tetragonal Ba1 Ca1 O6 Zr2 in No. 123
functional: PBE
electron effective mass: 0.50 m₀

WMoCSi in Pmm2
functional: PET-OMAD-S (machine-learned potential)
lowest optical phonon frequency at Γ (imaginary shown as negative): 104.7 cm⁻¹

trigonal As3 In4 P1 in No. 156
functional: PBE
remark: doubtful
C44: 20.82 GPa
VRH Poisson's ratio: 0.305
theoretical Vickers hardness (H$_v$, empirical model): 3.427 GPa
longitudinal wave velocity of the polycrystalline aggregate: 3.963 km/s
transverse wave speed c$_T$ in a polycrystalline solid: 2.100 km/s
Debye temperature (elastic): 227.9 K

rhombohedral bismuth telluride (Bi$_2$Te$_3$) in No. 166, (0001)-plane biaxial strain: -0.5%
functional: CHGNet 0.3.0+D3(BJ) (machine-learned potential)
volume per atom: 33.4 Å3/atom
observed: unstrained Bi2Te3 (R-3m): volume 33.87 Å³/atom (diffraction)

tetragonal Nb1 O6 Sr2 Zr1 in No. 123
functional: r2SCAN
volume per atom: 13.7 Å3/atom

rhombohedral Cu1 Ga1 In1 O4 in No. 160, uniaxial [0001] strain of +1%
functional: PBEsol
net magnetic moment μ: 0.14 μB per atom

tetragonal F4 I1 P1 in No. 129
functional: PBE
heat of formation: -1.83 eV per atom

rhombohedral Au1 O2 Rb3 in No. 167
functional: WC
computed minimum direct band gap: 1.906 eV